Simulation summary

Within DFT-PBEsol, manganese zinc telluride (MnZn₅Te₆) in P3m1, #156 is found to have a magnetic moment per atom of 0.42 μ_B/atom.

ordered ZnGe₀.₅Si₀.₅N₂ in P2₁, #4 (-3% uniaxial strain along [100]) was studied in rSCAN, where its computed E_g^dir equals 2.993 eV.

Within RPBE, γ-Y2Si2O7 in P21/c (remark: doubtful: it includes the strain energy of another functional's geometry) is found to have a total energy with respect to the P21/m structure of -8.97 meV/atom.

tantalum niobium carbide (TaNb₂C₃) in C2/c, #15 was studied in PW91 (remark: doubtful: it includes the strain energy of another functional's geometry), where its energy relative to the ordered Immm structure equals 0.588 meV/atom.

Experiment gives Sr2MgMoO6 (I4/m) a = 5.571, c = 7.923 Å (298 K, neutron powder diffraction). tetragonal strontium magnesium molybdenum oxide was studied in DFT-PBEsol, where its lattice parameter a equals 5.539 Å, its unit-cell edge length c equals 7.949 Å, its mass per unit volume equals 5.332 g/cm^3 and its mean NN distance equals 2.062 Å.

Within Stillinger-Weber (force field), Cd3HgSTe3 in Pmm2 is found to have a bulk modulus B_0 of 48 GPa.

magnesium cadmium tin oxide (Mg₂Cd₃Sn₃O₈) in C2, #5 was studied in HSE06@PBE, where its computed band gap E_g equals 1.45 eV.

Within DFT-PBEsol, ordered Ga₀.₅Al₀.₅Sb₀.₂₅P₀.₂₅As₀.₅ in Ama2, #40 is found to have a computed band gap E_g of 0.66 eV.